Calculated properties

- trigonal Se (P3221), -2.4% biaxial strain in the (10-10) plane: PBE+D3(BJ) volume per atom 24.1 Å3/atom; vs observed: unstrained Se (P3121): volume 27.26 Å³/atom (diffraction)
- CuGaSSe (P3m1), +0.5% biaxial strain in the (11-20) plane: PET-OMat-S (machine-learned potential) volume per atom 21.4 Å3/atom
- NaLaTi2O6 (P4/mmm), at 12 GPa: r2SCAN+SOC volume per atom 11.1 Å3/atom
- CdPt7 (Fm-3m): GFN1-xTB (tight binding) volume per atom 16.9 Å3/atom
- Cu2AlGaSe4 (P-3m1): SevenNet-0 (machine-learned potential) volume per atom 23.1 Å3/atom
- body-centered tetragonal ZnO: rigid-ion Morse (force field) volume per atom 12.1 Å3/atom; vs observed: ZnO (P63mc): volume 11.90 Å³/atom (298 K, diffraction)
- ErAl2Ge2 (P-3m1): DFT (PBEsol) volume per atom 20.3 Å3/atom
- Hf5Ge3 (P63/mcm), -1% biaxial strain in the (10-10) plane: PET-OMat-S (machine-learned potential) volume per atom 19.0 Å3/atom
- Sn2S3Se (Cm), Cm order with 42% unlike pairs: PBE+D3(BJ) volume per atom 23.2 Å3/atom
- BiRuO3 (R3m): SevenNet-l3i5 (machine-learned potential) volume per atom 13.6 Å3/atom
- In3GaN4 (Pmmm), at 3 GPa: PET-MAD-S 1.6 (machine-learned potential) volume per atom 14.6 Å3/atom
- CdFeO2 (P4/mmm): DFT-LDA volume per atom 11.0 Å3/atom